Computed values

Experimentally, La (Fm-3m) has a volume of 37.30 Å³/atom (diffraction). Calculations on β-La with PBEsol yield an average volume per atom of 34.1 Å3/atom.
With PBEsol, we obtain for MgGeN2 (space group P3m1) (+1.5% biaxial strain in the (0001) plane) an average volume per atom of 12.3 Å3/atom.
Calculations on Cd3STe2 (space group I-4m2) with Stillinger-Weber (force field) yield an average volume per atom of 30.7 Å3/atom.
When MgHg (Pm-3m) is measured, the volume is 20.35 Å³/atom (diffraction). With PET-OMAD-S (machine-learned potential), we obtain for MgHg (space group Pm-3m) an average volume per atom of 20.3 Å3/atom.